Calculated properties

| crystal | symmetry | system | observed | functional | remark | result |
|---|---|---|---|---|---|---|
| Fe3CdSn | R3m | - | - | GGA-PBE | - | DOS near EF (about ±0.2 eV) 0.934 states/eV per atom; degree of spin polarisation around EF -43.83 %; highest spin moment of any atom 2.261 μ_B |
| GeSe | - | sheet | - | PET-OMAD-S (machine-learned potential) | - | average in-plane Young's modulus of the sheet 38.18 N/m |
| body-centered cubic La | - | - | La (Fm-3m): volume 37.30 Å³/atom (diffraction) | GGA-PBEsol | - | atomic volume 35.0 Å^3/atom |
| Au4Cr | No. 87 | spins alternating (101) planes | Au4Cr (Au4X structure, I4/m): ordered moment 3.2 μB (for Cr, literature magnetic measurement) | GGA-PBEsol | - | DOS near EF (about ±0.4 eV) 0.506 states/eV per atom; highest spin moment of any atom 4.085 μ_B |
| NbTi | No. 59 | - | - | GGA-PBEsol | doubtful | mean Fermi velocity ⟨vF⟩ 3.138 10⁵ m/s |
| Pb2SbF | P4/mmm | - | - | SevenNet-0 (machine-learned potential) | - | E_form -0.77 eV atom⁻¹ |
| Ni2RbF5 | No. 74 | - | - | PBE+U | - | highest spin moment of any atom 1.850 μ_B |
| ZrAl2SrO6 | No. 155 | - | - | GGA-PBEsol | - | atomic volume 10.2 Å^3/atom |
| Sn2CuPt | No. 58 | +1.5% biaxial strain in the (001) plane | - | GGA-PBE | - | maximum first-shell Pt–neighbour separation r_max 2.769 Å |
| AlInYN3 | No. 99 | at 3 GPa | - | GGA-PBEsol | - | lattice parameter a 3.277 Å; c 13.27 Å; crystal density 6.357 g/cm3; mean NN distance 2.130 Å; shortest bond length from N to its first coordination sphere 2.025 Å; maximum first-shell N–neighbour separation r_max 2.578 Å |
| AuAg2Bi2 | Cmce | +1.2% biaxial strain in the (100) plane | - | r²SCAN | doubtful | DOS near EF (about ±0.2 eV) 0.407 states/eV per atom |
| rock-salt PbSe | Fm-3m | - | volume 28.67 Å³/atom (298 K, diffraction) | r²SCAN | - | atomic volume 29.4 Å^3/atom |
| Ga2HgS4 | No. 5 | - | Ga2HgS4 (I-4): density 4.95 g/cm³ (direct experimental density, not x-ray) | GGA-PBEsol | - | lattice parameter a 7.794 Å; b 10.23 Å; c 5.512 Å; crystal density 5.005 g/cm3 |
| HfTiNbN3 | P3m1 | - | - | DFT-LDA | - | atomic volume 10.2 Å^3/atom |
| Sn2PbSrO6 | No. 123 | - | - | GGA-PBEsol | - | computed band gap Eg 1.36 eV |
| cubic perovskite LaScO3 | No. 221 | - | - | revPBE | - | Hill shear modulus 92.29 GPa; Young's modulus (Voigt–Reuss–Hill average) 230.0 GPa; elastic stiffness c11 308.1 GPa; elastic stiffness c12 72.31 GPa; elastic stiffness c44 78.28 GPa |
| Ti2LuCsO6 | No. 38 | at 1.5 GPa | - | mBJ | - | directionally averaged hole effective mass (harmonic mean) 1.892 m_e |
| Mg2YbSb2 | No. 164 | -0.75% biaxial strain in the (0001) plane | - | GGA-PBEsol | - | min. optical phonon freq. at Γ (imag. as negative) 81.16 cm^-1 |
| GaIn2N3 | No. 8 | +1.2% uniaxial strain along [001] | - | GFN1-xTB (tight binding) | - | atomic volume 15.7 Å^3/atom |
| Ni2Eu5B6 | No. 166 | - | - | PBE+U | - | magnetization M 2.83 μB per atom |
| RhNb3 | No. 223 | +3% uniaxial strain along [110], other dimensions held | - | GGA-PBE | - | DOS near EF (about ±0.2 eV) 0.778 states/eV per atom; E_strained − E_unstrained 12.92 meV atom⁻¹; axial stress under uniaxial loading (tensile positive) 8.555 GPa |
| SnGeSi2O8 | No. 6 | - | - | GGA-PBEsol | - | mean high-frequency relative permittivity 4.052 |
| Zr3LaSi4 | No. 6 | -0.75% biaxial strain in the (001) plane | - | r²SCAN | - | lattice parameter a 5.471 Å; b 3.788 Å; c 7.513 Å; crystal density 5.600 g/cm3; mean NN distance 2.626 Å; shortest bond length from Si to its first coordination sphere 2.446 Å |
| Al2NiCo | No. 65 | - | - | GGA-PBE | - | DOS near EF (about ±0.2 eV) 0.663 states/eV per atom |
| CoAgAsO4 | No. 14 | - | - | PBE+U | - | atomic volume 15.8 Å^3/atom |
| ZrTi2N3 | No. 139 | on the lattice of Hf2ZrN3 | - | GGA-PBE | - | DOS near EF (about ±0.2 eV) 0.429 states/eV per atom |
| Nb2TaK3O9 | No. 99 | +2% uniaxial strain along [110] | - | MACE-MPA-0 (machine-learned potential) | - | E_strained − E_unstrained 3.703 meV atom⁻¹; axial stress under uniaxial loading (tensile positive) 4.422 GPa |
| ordered Ge0.25Si0.75O2 | No. 65 | - | - | GGA-PBEsol | - | lattice parameter a 5.987 Å; b 6.033 Å; c 5.474 Å; crystal density 4.785 g/cm3; mean NN distance 1.783 Å; shortest bond length from O to its first coordination sphere 1.765 Å |
| InB2As3 | No. 42 | - | - | MACE-MPA-0 (machine-learned potential) | doubtful: it includes the strain energy of another functional's geometry | E_form 0.50 eV atom⁻¹ |
| AlGa3AsSb3 | No. 156 | +2% biaxial strain in the (10-10) plane | - | GGA-PBE | - | DOS near EF (about ±0.2 eV) 0.039 states/eV per atom; E_strained − E_unstrained 6.982 meV atom⁻¹; average in-plane stress (σxx + σyy)/2 (tensile > 0) 1.976 GPa |
| cubic K2SnCl6 | Fm-3m | - | volume 27.45 Å³/atom (diffraction) | GGA-PBEsol | - | atomic volume 27.3 Å^3/atom |
| HfO2 | - | sheet | - | GGA-PBEsol | - | directionally averaged hole effective mass (harmonic mean) 1.581 m_e |